compound	symmetry	case	theory	remark	result	measured
tetragonal lead(II) titanate	-	ε_biax = -2% in the (110) plane	optB88-vdW	-	hole mass (harmonic mean over directions) 0.483 m_e; energy relative to the unstrained cell 6.962 meV/atom; mean in-plane stress, positive in tension -4.155 GPa	-
cubic cesium tribromogermanate	-	-	GGA-PBEsol	-	hole mass (harmonic mean over directions) 0.032 m_e; shear modulus (Hill average) 14.77 GPa; Young's modulus (Hill average) 37.40 GPa; elastic constant C11 58.24 GPa; elastic constant C12 10.80 GPa	-
ordered ZnS₀.₈Se₀.₂	#44	-	GGA-PBEsol	-	hole mass (harmonic mean over directions) 0.361 m_e	-
rhombohedral lanthanum iron oxide	-	P = 4 GPa	GGA-PBEsol	-	hole mass (harmonic mean over directions) 0.483 m_e; largest spin moment on one atom 3.622 μB	LaFeO3 (orthorhombic perovskite, Pnma) at ambient pressure: ordered moment = 3.9 μB (for Fe)
BeY₂P₂S	#187	-	GGA-PBE	-	hole mass (harmonic mean over directions) 0.476 m_e	-
ZrSn₂S₃Se₃	-	free-standing 2D crystal, lattice parameters set to TiSn₂S₃Se₃ values	GGA-PBEsol	doubtful: the gap is so narrow that the bands may be inverted	hole mass (harmonic mean over directions) 0.187 m_e	-
GeSiO4	Fmmm	at 8 GPa	GGA-PBE	doubtful	hole mass (harmonic mean over directions) 1.639 m_e	-
ordered PbZr₀.₅Ti₀.₅O₃	#99	-	GGA-PBE	-	hole mass (harmonic mean over directions) 0.534 m_e	-
Ge3STe2	P-3m1	-	GGA-PBE	-	hole mass (harmonic mean over directions) 0.033 m_e	-
4H-carborundum	#186	-	GGA-PBE	-	hole mass (harmonic mean over directions) 0.620 m_e	hole mass = 1 m_e (4H, 300 K)
Al2O3	Pna21	+2% biaxial strain in the (001) plane	r2SCAN+D3(BJ)-ATM	-	hole mass (harmonic mean over directions) 1.457 m_e; energy relative to the unstrained cell 10.22 meV/atom; mean in-plane stress, positive in tension 8.973 GPa	-
K2ClBr	P4mm	-	AM05	-	hole mass (harmonic mean over directions) 1.270 m_e	-